Computed values

formula, space group, case, functional, result, measured
C₁₂H₂₄N₂S₂, "P1̄, #2", -, HSE06+D3(BJ), electron effective mass m* 3.15 m_e, -
TaLaO₄, "I4₁/a, #88", pressurized to 20 GPa, hybrid DFT (HSE06), mean atomic volume 12.3 Å3/atom, TaLaO4 (Cmc21) at ambient pressure: volume 13.61 Å³/atom (diffraction)
Sn₄AuPt₂, "R3̄m, #166", -, PET-OMAD-S (machine-learned potential), E_form -0.45 eV/atom, -
TiGe₂O₆, "P3̄1m, #162", lattice fixed to that of ZrGe₂O₆, DFT (r2SCAN), Hill-averaged shear modulus GH 116.3 GPa; aggregate Young's modulus Y (VRH) 282.6 GPa; elastic stiffness coefficient c11 346.3 GPa; elastic stiffness coefficient c12 123.5 GPa; elastic stiffness coefficient c13 75.00 GPa, -